With DFT-PBE, we obtain for Cu2GeO2 (C2/c) a mean electron effective mass of 0.55 electron masses.
With DFT-PBEsol, we obtain for Sb₃Se₄Br (C2/m) a mean electron effective mass of 0.24 electron masses.
With optB88-vdW, we obtain for W₂Se₃Te (Pmc2₁) (remark: doubtful) a mean electron effective mass of 0.46 electron masses.
Calculations on Sn₃GeO₈ (C2/m) with DFT-r2SCAN yield a mean electron effective mass of 0.21 electron masses.
With DFT-PBEsol, we obtain for Sc₂In₃Al₂N₇ (R3m) ([0001] axis strained uniaxially by +1.5%) a mean electron effective mass of 0.50 electron masses.
With DFT-PBE, we obtain for a 2D sheet of BiSbI₆ (uniaxial Δa/a0 = +2% at fixed transverse dimensions, with a the shortest lattice vector) a mean electron effective mass of 0.56 electron masses.
Calculations on BaFe₂HfO₆ (R3) ((101̄0)-plane biaxial strain: -1%) with DFT-PBE (remark: doubtful) yield a mean electron effective mass of 6.67 electron masses.
With DFT-r2SCAN, we obtain for CsHgAs₃O₆ (R3) ((0001)-plane biaxial strain: -1%) a mean electron effective mass of 0.95 electron masses.
With DFT-PBE, we obtain for Pb3ZrTi2O9 (P4mm) (+2.4% uniaxial strain along [001]) a mean electron effective mass of 1.02 electron masses.
As measured, unstrained CdGa2Se4 (I-4) has an electron mass of 0.14 m_e (single crystal, 13 K, analysis of measured exciton spectra). Calculations on defect chalcopyrite CdGa₂Se₄ (I4̄) ((110)-plane biaxial strain: -0.75%) with PBE+D3 yield a mean electron effective mass of 0.14 electron masses.
Calculations on Li₂CdGeO₄ (C2/m) with PBEsol+D3(BJ) yield a mean electron effective mass of 0.36 electron masses.
Calculations on Pb4SSeTe2 (Pmm2) (-0.8% biaxial strain in the (001) plane) with DFT-PBE (remark: doubtful: the result may have an error that comes from the set-up or the analysis) yield a mean electron effective mass of 0.15 electron masses.
Calculations on KBaZrNbO₆ (F4̄3m) with DFT (LDA) yield a mean electron effective mass of 0.46 electron masses.
With DFT-PBE, we obtain for CSiO₄ (F4̄3m) a mean electron effective mass of 0.65 electron masses.
Calculations on a sheet of Bi2Te2S (+3.6% uniaxial strain along a shortest lattice vector, other dimensions held) with DFT-PBE yield a mean electron effective mass of 0.09 electron masses.
With DFT-r2SCAN, we obtain for Hf₃TiO₈ (Amm2) (remark: doubtful) a mean electron effective mass of 2.62 electron masses.
Experimentally, SiC (phase not stated) has an electron mass of 0.6 m_e. Calculations on 21R-SiC with RPBE yield a mean electron effective mass of 0.52 electron masses.
With DFT-PBEsol, we obtain for Na4LiBr5 (I4/mmm) a mean electron effective mass of 0.32 electron masses.
With DFT-PBE, we obtain for NaF (Pm-3m) a mean electron effective mass of 0.53 electron masses.
Calculations on NaLiMn₂O₄ (P2) ([001] axis strained uniaxially by -3%) with DFT-PBE (remark: doubtful: the k-points may have missed a band edge, or a crossing of bands) yield a mean electron effective mass of 1.74 electron masses.
Calculations on Ta₃VO₁₀ (Amm2) with DFT-PBE (remark: doubtful) yield a mean electron effective mass of 1.38 electron masses.
With rev-vdW-DF2, we obtain for SnPbO₂ (Cmc2₁) ((001)-plane biaxial strain: +1.5%) a mean electron effective mass of 0.29 electron masses.
With DFT-PBE, we obtain for Hf₃N₂O₃ (Cmcm) ([001] axis strained uniaxially by +0.75%) a mean electron effective mass of 0.91 electron masses.
Calculations on a 2D sheet of Ge₂SSe (ε_biax = -2% in plane) with DFT-PBEsol (remark: doubtful) yield a mean electron effective mass of 0.17 electron masses.